Computed values

We ran DFT-r2SCAN on SbTeSe3 (P21/m) (at 4.5 GPa) and found that its density is 6.285 g/cm³, its mean distance to the nearest neighbour is 2.684 Å, its shortest distance from Se to its first shell of neighbours is 2.607 Å, its longest distance from Se to its first shell of neighbours is 3.451 Å and its change in volume is -16.49 %.
When VPd$_{7}$ intermetallic (No. 225) is calculated with DFT-r2SCAN, the density is 11.14 g/cm³, the mean distance to the nearest neighbour is 2.758 Å, the lattice constant a is 7.800 Å and the mean distance from the Pd site to its 12 nearest neighbours is 2.758 Å.
When NbMo intermetallic (No. 65) is calculated with DFT-r2SCAN, the density is 9.408 g/cm³, the mean distance to the nearest neighbour is 2.766 Å, the lattice constant a is 3.218 Å, the lattice constant b is 4.604 Å, the lattice constant c is 4.500 Å and the shortest distance from Mo to another atom is 2.766 Å.
When S1 Sb1 Sc1 Te2 (No. 44) is calculated with DFT-PBEsol, the density is 5.295 g/cm³, the mean distance to the nearest neighbour is 2.768 Å, the lattice constant a is 3.857 Å, the lattice constant b is 5.307 Å, the lattice constant c is 27.82 Å and the mean distance from the Sc site to its 6 nearest neighbours is 2.738 Å.
We ran DFT-PBEsol on Nb$_{2}$Ti$_{4}$Cu$_{3}$ intermetallic (No. 164) and found that its density is 7.069 g/cm³, its mean distance to the nearest neighbour is 2.640 Å, its lattice constant a is 4.329 Å, its lattice constant c is 8.218 Å and its mean distance from the Cu site to its first shell of neighbours is 2.812 Å.
When Au3Cu (Pm-3m) (-1% biaxial strain in the (110) plane) is calculated with DFT-r2SCAN, the density is 16.92 g/cm³, the mean distance to the nearest neighbour is 2.810 Å, the shortest distance from Cu to its first shell of neighbours is 2.810 Å, the longest distance from Cu to its first shell of neighbours is 2.877 Å and the strain normal to the (110) plane is 1.391 %.
We ran DFT-r2SCAN on Cd3Hg2S5 (Imm2) and found that its density is 5.798 g/cm³, its mean distance to the nearest neighbour is 2.551 Å, its lattice constant a is 4.179 Å, its lattice constant b is 20.86 Å, its lattice constant c is 5.904 Å and its mean distance from the S site to its 4 nearest neighbours is 2.557 Å.
When Ge2 In1 Lu1 O7 (No. 12) is calculated with DFT-PBEsol, the density is 6.245 g/cm³, the mean distance to the nearest neighbour is 1.831 Å, the lattice constant a is 10.78 Å, the lattice constant b is 8.919 Å, the lattice constant c is 6.734 Å and the β of the conventional cell is 116.0 °.
When Br1 I11 Pb4 Zn2 (No. 6) is calculated with rVV10, the density is 5.518 g/cm³, the mean distance to the nearest neighbour is 3.005 Å, the lattice constant a is 7.972 Å, the lattice constant b is 4.401 Å, the lattice constant c is 21.14 Å and the β of the conventional cell is 98.78 °.
We ran DFT-PBEsol on Ru$_{3}$CoPt$_{2}$Ni$_{2}$ intermetallic (No. 47) and found that its density is 14.20 g/cm³, its mean distance to the nearest neighbour is 2.588 Å, its lattice constant a is 3.721 Å, its lattice constant b is 3.757 Å, its lattice constant c is 7.274 Å and its mean distance from the Ru site to its 12 nearest neighbours is 2.626 Å.
We ran DFT-PBEsol on tetrataenite (NiFe) (remark: not the ground state) and found that its density is 8.966 g/cm³, its mean distance to the nearest neighbour is 2.457 Å, its lattice constant a is 2.457 Å, its lattice constant c is 3.515 Å and its mean distance from the Ni site to its 12 nearest neighbours is 2.466 Å. Measurements on it find a = 2.533, c = 3.582 Å (tetrataenite, X-ray diffraction). Measurements on NiFe (tetrataenite, P4/mmm) find a density of 8.275 g/cm³ (calculated from cell).
We ran DFT-r2SCAN on Hf$_{3}$Nb$_{3}$Pt$_{2}$ intermetallic (No. 25) and found that its density is 13.67 g/cm³, its mean distance to the nearest neighbour is 2.695 Å, its lattice constant a is 5.214 Å, its lattice constant b is 5.331 Å, its lattice constant c is 5.264 Å and its mean distance from the Hf site to its 14 nearest neighbours is 3.062 Å.
We ran rVV10 on rhombohedral YOF (R-3m) and found that its density is 5.105 g/cm³, its mean distance to the nearest neighbour is 2.331 Å, its lattice constant a is 3.828 Å, its lattice constant c is 19.05 Å and its mean distance from the Y site to its 8 nearest neighbours is 2.366 Å. When YOF (R-3m) is measured, the density is 5.23 g/cm³ (rhombohedral, powder, X-ray density, X-ray diffraction) and a = 3.798, c = 18.886 Å (powder X-ray diffraction).
When InTiPt$_{6}$ intermetallic (No. 123) is calculated with DFT-r2SCAN, the density is 17.68 g/cm³, the mean distance to the nearest neighbour is 2.757 Å, the lattice constant a is 3.970 Å, the lattice constant c is 7.945 Å and the mean distance from the In site to its 12 nearest neighbours is 2.854 Å.
When TiV$_{3}$Mn$_{8}$ intermetallic (No. 115) is calculated with DFT-r2SCAN, the density is 7.531 g/cm³, the mean distance to the nearest neighbour is 2.430 Å, the lattice constant a is 4.640 Å, the lattice constant c is 6.556 Å and the mean distance from the Mn site to its 6 nearest neighbours is 2.319 Å.
When ScTaPd6 (Amm2) is calculated with DFT-r2SCAN, the density is 11.61 g/cm³, the mean distance to the nearest neighbour is 2.750 Å, the lattice constant a is 7.907 Å, the lattice constant b is 5.587 Å and the lattice constant c is 16.79 Å.